Simulation summary

HgPtCl6 (C2/m), -1.5% uniaxial strain along [001] / RS-DDH / calculated smallest direct gap: 3.144 eV
Mg2RuGa3 intermetallic (R-3m) / OFR2 / volume: 16 Å³/atom
lithium yttrium sulfide LiYS2 (I4_1/amd), biaxial ε_∥ = -1.6%, (001) plane / GGA-PBEsol (remark: without LO-TO splitting) / highest zone-center phonon frequency: 323 cm-1
sodium barium arsenide Na4BaAs2 (R-3m) / r²SCAN (remark: without LO-TO splitting) / highest zone-center phonon frequency: 219 cm-1
ScBr2I (P63/mmc) / PET-OMat-S (machine-learned potential) (remark: without LO-TO splitting) / highest zone-center phonon frequency: 295 cm-1
ScIr3C (Pm-3m) / GAM / volume: 14 Å³/atom
PdIn2 intermetallic (Fm-3m) / r²SCAN / lowest optical phonon at the zone centre (negative if imaginary): 128.4 cm⁻¹ / electron-phonon coupling constant λ: 0.354 / electrons' mean free path at 300 K: 15.96 nm
CaLaSbTe (R3m) / DFT-LDA (remark: doubtful: the gap is so narrow that the bands may be inverted) / hole mass (harmonic mean over directions): 0.472 m_e
MnCu intermetallic (P4/mmm) / LDA (VWN) / density of states within about 0.4 eV of the Fermi level: 0.773 states/eV per atom / largest spin moment on one atom: 3.218 μB
ordered Ta0.5Nb0.5CoSi0.25Ge0.75 (I-42m) / HSE / density: 9.607 g/cm³ / mean distance to the nearest neighbour: 2.420 Å / lattice constant a: 5.624 Å / lattice constant c: 11.25 Å / mean distance from Si to its 4 nearest neighbours: 2.404 Å / mean distance from Ge to its 4 nearest neighbours: 2.446 Å
Bi2In2S5O (P1), biaxial ε_∥ = -0.75%, (010) plane / r²SCAN (remark: without LO-TO splitting) / highest zone-center phonon frequency: 472 cm-1
ordered Ba0.5Ca0.5CdAg (P-3m1) / r²SCAN / volume: 28 Å³/atom
In4Al2P3Sb3 (P3m1) / DFT-LDA / calculated band gap: 0.0 eV
CdZn2STe2 (I-4m2) / GGA-PBEsol / volume: 27 Å³/atom
yttrium platinum telluride Y2PtTe (R-3m) / r²SCAN (remark: without LO-TO splitting) / highest zone-center phonon frequency: 175 cm-1
ordered Sr2Cd0.5Hg0.5As2 (Cm), under biaxial strain of +1% in the (001) plane, other dimensions fixed / PET-OMat-S (machine-learned potential) (remark: without LO-TO splitting) / highest zone-center phonon frequency: 160 cm-1
NbSi4C5 (P3m1) / GGA-PBEsol / volume: 11 Å³/atom
scandium gallium aluminum nitride Sc3GaAl2N6 (P3m1) / MACE-MPA-0 (machine-learned potential) / bulk modulus: 159 GPa
yttrium zirconium nitride YZr2N3 (I4/mmm), biaxial ε_∥ = -1%, (001) plane / r²SCAN / calculated band gap: 0.0 eV
V6RuPd intermetallic (Pm-3) / SCAN / volume: 13 Å³/atom
rubidium calcium chloride Rb2CaCl4 (I4/mmm) / PET-MAD-S 1.6 (machine-learned potential) (remark: without LO-TO splitting) / highest zone-center phonon frequency: 307 cm-1
BaHN (Cmcm) / r²SCAN / highest zone-centre vibration of the computed cell: 3236 cm⁻¹
Cs2PoBrCl5 (I4mm) / GGA-PBEsol / hole mass (harmonic mean over directions): 2.186 m_e / shear modulus (Hill average): 5.88 GPa / Young's modulus (Hill average): 14.86 GPa / highest zone-centre vibration of the computed cell: 272.5 cm⁻¹ / energy of mixing from Cs2PoBr6 and Cs2PoCl6 in the Fm-3m structure: 2.225 meV/atom / Poisson's ratio (Hill average): 0.264
Heusler TiCo2Ge, under biaxial strain of +2% in the (110) plane, other dimensions fixed / PET-OMat-S (machine-learned potential) / energy relative to the unstrained cell: 12.26 meV/atom / mean in-plane stress, positive in tension: 7.571 GPa
PdAuCuIn (Pmmm) / r²SCAN / electron-phonon coupling constant λ: 0.391 / electrons' mean free path at 300 K: 12.25 nm
titanium sulfide TiS2 (R-3m), keeping the HfS2 lattice / HSE06+D3(BJ) / calculated band gap: 1.1 eV; vs experiment: TiS2 (P-3m1): band gap 0.3 eV (give or take 0.1, an indirect gap, at an unstated temperature, by angle-resolved photoemission, on a nearly stoichiometric sample)
MnGa4 intermetallic (Im-3m) / r²SCAN / volume: 17 Å³/atom
sodium silver gold selenide NaAgAu2Se2 (C2/m) / r²SCAN (remark: without LO-TO splitting) / highest zone-center phonon frequency: 238 cm-1
half-Heusler LiMgSb (F-43m), on the lattice of LiMgBi / PBE0@PBE / calculated band gap: 2.3 eV
TaNi2Sn intermetallic (Fm-3m) / GGA-PBEsol / density of states within about 0.2 eV of the Fermi level: 0.474 states/eV per atom / mean Fermi velocity: 4.636 10⁵ m/s / shear modulus (Hill average): 48.36 GPa / Young's modulus (Hill average): 134.3 GPa / elastic constant C11: 227.0 GPa / elastic constant C12: 188.2 GPa
YBiO2I2 (P4mm), biaxial ε_∥ = +3%, (001) plane / DFT-LDA / volume: 23 Å³/atom
TaV5 intermetallic (Cmmm) / GGA-PBEsol / longitudinal speed of sound in a polycrystal: 5.338 km/s / transverse speed of sound in a polycrystal: 2.138 km/s / elastic Debye temperature: 300.7 K